Formula & Space group & System & Theory & Remark & Result & experiment \\
\hline
InGa3N4 & Pmm2 & - & HSE06 hybrid DFT & - & calculated E$_g$ 2.1 eV & InGa3N4 (alloy, P63mc): band gap = 2.55 eV (film, 105 nm, 295 K, optical transmission) \\
RhAl3 & Pmmn & - & DFT (PBEsol) & without LO-TO splitting & highest optical phonon frequency at Γ 441 cm⁻¹ & - \\
intermetallic Sr$_5$CaAg$_4$In$_2$ & C2/m & - & HSE06 hybrid DFT & - & mean atomic volume 31 Å³/atom & - \\
cesium sodium mercury selenide CsNaHgSe$_2$ & I$\bar{4}$m2 & - & vdW-DF-C09 & - & compression modulus 23 GPa & - \\
lanthanum aluminum sulfide La$_3$AlS$_6$ & P3m1 & - & DFT (PBEsol) & - & mean atomic volume 24 Å³/atom & - \\
Ag$_4$Zn$_2$Si$_2$Se$_3$S$_5$ & P1 & +3% uniaxial strain parallel to [100] & DFT (PBEsol) & - & minimum optical phonon frequency ω$_{min}$ at the Γ point (imaginary modes negative) 33.10 cm⁻¹ & - \\
V$_4$SnN$_2$O & P$\bar{6}$m2 & - & HSE06 hybrid DFT & - & calculated E$_g$ 0.0 eV & - \\
intermetallic EuAg$_3$Ga & I4mm & - & DFT (PBEsol) & - & minimum optical phonon frequency ω$_{min}$ at the Γ point (imaginary modes negative) 80.64 cm⁻¹ & - \\
zirconium titanium platinum silicide ZrTiPt$_2$Si$_2$ & P$\bar{4}$m2 & under biaxial strain of -1.5% in the (001) plane & DFT (PBEsol) & - & minimum optical phonon frequency ω$_{min}$ at the Γ point (imaginary modes negative) 105.5 cm⁻¹ & - \\
zinc tin nitride ZnSnN$_2$ & R3m & - & r2SCAN meta-GGA & - & calculated E$_g$ 0.0 eV & - \\
intermetallic Ta$_4$Nb$_4$MnFe & Cmmm & +2.4% uniaxial strain parallel to [010] & MACE-MPA-0 (machine-learned potential) & without LO-TO splitting & highest optical phonon frequency at Γ 242 cm⁻¹ & - \\
intermetallic VFeCoSn & F$\bar{4}$3m & - & SevenNet-l3i5 (machine-learned potential) & - & elastic modulus C$_{11}$ 200.0 GPa; elastic modulus C$_{12}$ 160.9 GPa; elastic modulus C$_{44}$ -1.70 GPa & - \\